DFT results

crystal; space group; case; experiment; functional; V/N [Å3/atom]
indium monosulfide; P-6m2; -1.5% biaxial strain in the (0001) plane; unstrained InS (Pnnm): volume 23.29 Å³/atom (diffraction); LDA; 25
delafossite copper indium oxide; R-3m; +0.75% biaxial strain in the (0001) plane; unstrained CuInO2 (R-3m): volume 13.60 Å³/atom (diffraction); PET-OMAD-S (machine-learned potential); 14
AlB5N5P; Cm; -; -; GFN1-xTB (tight binding); 12
zinc-blende CuCl; F-43m; -1.5% biaxial strain in the (110) plane; unstrained CuCl (F-43m): volume 19.90 Å³/atom (diffraction); PBEsol; 19